DFT results

formula; space group; method; result; experiment
Rb3GaTe3; C2/m; hybrid DFT (HSE06); theoretical direct gap Eg^dir 2.57 eV; -
B1 AgF; -; hybrid DFT (HSE06); "theoretical direct gap Eg^dir 3.05 eV; theoretical band gap with SOC 1.31 eV"; smallest direct gap 4.63 eV (single crystal, direct transition at zone centre), band gap 2.8 eV
rocksalt AgCl; -; hybrid DFT (HSE06); "theoretical direct gap Eg^dir 4.53 eV; theoretical band gap with SOC 2.38 eV"; smallest direct gap 5.1 eV (roughly, at an unstated temperature, from the absorption edge), band gap 3.0 eV
MgGaCl3; R-3; hybrid DFT (HSE06); theoretical direct gap Eg^dir 4.45 eV; -
K3TaS4; Pnma; hybrid DFT (HSE06); theoretical direct gap Eg^dir 3.73 eV; -
Ga2ZrTeO8; P2; hybrid DFT (HSE06); theoretical direct gap Eg^dir 3.90 eV; -
B2O3-II; -; hybrid DFT (HSE06); theoretical direct gap Eg^dir 10.89 eV; -
hieratite (K2SiF6); -; DFT (r2SCAN); theoretical direct gap Eg^dir 8.61 eV; optical gap 9.6 eV (powder, 7.3 K, exciton peak in synchrotron VUV luminescence excitation spectrum)
ThO2; Fm-3m; hybrid DFT (HSE06); theoretical direct gap Eg^dir 6.23 eV; band gap 5.5 eV (approximate)
LiNiF4; C2/m; r²SCAN+U; theoretical direct gap Eg^dir 1.66 eV; -
TiSnO4; Cmmm; hybrid DFT (HSE06); theoretical direct gap Eg^dir 3.43 eV; -
orthorhombic CsPbCl3; Pnma; hybrid DFT (HSE06); theoretical direct gap Eg^dir 3.13 eV; -
PdSnF8; C2/m; hybrid DFT (HSE06); theoretical direct gap Eg^dir 2.79 eV; -
PbI2; Pnnm; hybrid DFT (HSE06); theoretical direct gap Eg^dir 2.87 eV; PbI2 (P-3m1): band gap 2.6 eV (300 K)
Rb3Cu3As2; I-43m; hybrid DFT (HSE06); theoretical direct gap Eg^dir 1.07 eV; -
KInO2; R-3m; hybrid DFT (HSE06); theoretical direct gap Eg^dir 3.82 eV; -
quartz-type GeO2; -; hybrid DFT (HSE06); theoretical direct gap Eg^dir 5.53 eV; band gap 6.6 eV (hexagonal, quartz type)
TiO2-II; Pbcn; hybrid DFT (HSE06); theoretical direct gap Eg^dir 4.28 eV; TiO2 (anatase, I41/amd): smallest direct gap 3.5 eV
SrLuInO4; Pnma; hybrid DFT (HSE06); theoretical direct gap Eg^dir 4.71 eV; -
RbCaAs; P4/nmm; hybrid DFT (HSE06); theoretical direct gap Eg^dir 2.32 eV; -
Ba2BiScO5; Ima2; DFT (r2SCAN); theoretical direct gap Eg^dir 1.75 eV; -
CsSrBr3; Pnma; hybrid DFT (HSE06); theoretical direct gap Eg^dir 5.88 eV; -
Cs2HfCl6; Fm-3m; hybrid DFT (HSE06); theoretical direct gap Eg^dir 5.53 eV; optical gap 5.6 eV (powder, photoluminescence excitation maximum of the intrinsic 375 nm emission)
KSbO3; R-3; hybrid DFT (HSE06); theoretical direct gap Eg^dir 4.62 eV; -